Q: What does r2SCAN+U give for SrFe12O19 in P63/mmc?
A: The unit cell dimension a is 5.901 Å and the c-axis lattice parameter is 23.041 Å.
When it is measured, a = 5.876 Å (magnetoplumbite).

Task: estimate the revPBE+D3 result for BiPS$_4$ in No. 73.
Answer: calculated minimum direct energy gap 1.51 eV

Task: estimate the HSE result for HgCl in No. 139.
Answer: ΔE$_f$ -0.67 eV atom⁻¹
In experiments on it, the formation enthalpy is -265.4 kJ/mol for Hg2Cl2 (calomel, 298.15 K).

Task: estimate the B3LYP result for CuNb3O8 in P21/c.
Answer: ΔE$_f$ -2.62 eV atom⁻¹

Task: estimate the r2SCAN with independent particles and HSE06's gap result for α-NbO$_2$ (using the r²SCAN-relaxed structure).
Answer: ε$_{inf}$ 8.36
Measurements on it find an electronic permittivity of 7.4 (low-temperature tetragonal, along c, 298 K, IR reflectance oscillator fit).

Task: estimate the revPBE result for zinc blende BN.
Answer: compression modulus 362 GPa
In the lab, it shows a bulk modulus of 387 GPa (cubic).

Q: What does HSE give for BaGa2Ge2O8 in P21/c?
A: The ΔE$_f$ is -2.12 eV atom⁻¹.

Task: estimate the PBE+D3 result for RbBa2P5O15 in Pc.
Answer: ΔE$_f$ -2.51 eV atom⁻¹

Q: What does BEEF-vdW give for pyrite-type NiS$_2$ in No. 205 (remark: in its own antiferromagnetic order)?
A: The net magnetization is 0.00 μ_B/atom.

Q: What does BEEF-vdW give for V$_6$O$_{13}$ in No. 12?
A: The V spin magnetic moment m$_s$ is 0.80 μ_B and the O spin magnetic moment m$_s$ is 0.14 μ_B.

Q: What does GGA-PBEsol give for Nd2Te3 in Pnma?
A: The unit cell dimension a is 12.198 Å, the unit-cell parameter b is 4.367 Å and the c-axis lattice parameter is 11.752 Å.
As measured, it has a = 12.186, b = 4.387, c = 11.869 Å (153 K, diffraction, on the paper's own axes).

Q: What does vdW-DF2 give for LiNiPO4 in Pnma?
A: The Ni spin magnetic moment m$_s$ is 1.58 μ_B.
As measured, it has an ordered moment of 2.2 μB (olivine, for Ni).

Q: What does optB86b-vdW, Reuss's bound, as under hydrostatic pressure give for CsH$_2$PO$_4$ in No. 11?
A: The compression modulus is 24 GPa.

Q: What does LAK give for sinoite (Si$_2$ON$_2$)?
A: The shear modulus of a randomly oriented polycrystal is 107 GPa, the tensile modulus (isotropic) is 262 GPa, the Poisson's ratio of a randomly oriented polycrystal is 0.225, the elastic constant C$_{11}$ is 345 GPa, the elastic constant C$_{12}$ is 98.4 GPa and the elastic constant C$_{13}$ is 66.8 GPa.
In the lab, it shows a shear modulus of 92 GPa (ceramic, hot-pressed), a Young's modulus of 222 GPa (ceramic, hot pressed with 5 wt% MgO, 99% dense) and a Poisson's ratio of 0.2 (ceramic, hot pressed with 5 wt% MgO, 99% dense).

Q: What does HSE give for omeiite (OsAs$_2$) (using the r²SCAN-relaxed structure)?
A: The calculated E$_g$ is 1.27 eV.
Measurements on it find an optical gap of 0.9 eV (at 300 K, by optical reflection, on a polycrystal).

Q: What does r2SCAN0 give for monoclinic Sr$_2$CaWO$_6$ (using the r²SCAN-relaxed structure)?
A: The calculated minimum direct energy gap is 5.73 eV.
Measurements on it find an optical gap of 3.6 eV (at room temperature, from the onset of optical absorption).

Q: What does GGA-PBEsol give for rock salt VO in No. 225?
A: The ΔE$_f$ is -1.65 eV atom⁻¹.
As measured, VO (Fm-3m) has a formation enthalpy of -431.8 kJ/mol, or -2.238 eV/atom (face-centred cubic, 298 K).

Q: What does vdW-DF3-opt2 give for K$_2$Hg$_3$Sn$_2$S$_8$ in No. 41?
A: The ΔE$_f$ is -0.56 eV atom⁻¹.

Task: estimate the PBE+U result for Sc$_3$CrO$_6$ in No. 148 (remark: the highest of several in any direction).
Answer: ω$_{LO}$(Γ) 701 1/cm

Q: What does PBE0 give for alpha-Li$_2$IrO$_3$?
A: The shear modulus of a randomly oriented polycrystal is 49.0 GPa, the tensile modulus (isotropic) is 127 GPa, the Poisson's ratio of a randomly oriented polycrystal is 0.291, the elastic constant C$_{11}$ is 167 GPa, the elastic constant C$_{12}$ is 70.8 GPa and the elastic constant C$_{13}$ is 61.7 GPa.

Q: What does HSEsol give for buetschliite (K$_2$Ca(CO$_3$)$_2$)?
A: The shear modulus of a randomly oriented polycrystal is 24.8 GPa, the tensile modulus (isotropic) is 64.2 GPa, the Poisson's ratio of a randomly oriented polycrystal is 0.293, the elastic constant C$_{11}$ is 128 GPa, the elastic constant C$_{12}$ is 40.4 GPa and the elastic constant C$_{13}$ is 29.9 GPa.

Q: What does HSEsol give for wolframite InNbO$_4$?
A: The ΔE$_f$ is -2.41 eV atom⁻¹.

Q: What does revPBE give for InSb$_2$S$_4$Cl in No. 12 (remark: it relaxed far from the starting structure)?
A: The volume per atom is 33.9 Å^3/atom.
Experiment gives it a volume of 24.32 Å³/atom (293 K, diffraction).

Q: What does r2SCAN+rVV10 give for NbCo$_3$ in No. 186?
A: The Nb spin magnetic moment m$_s$ is 0.30 μ_B and the Co spin magnetic moment m$_s$ is 1.80 μ_B.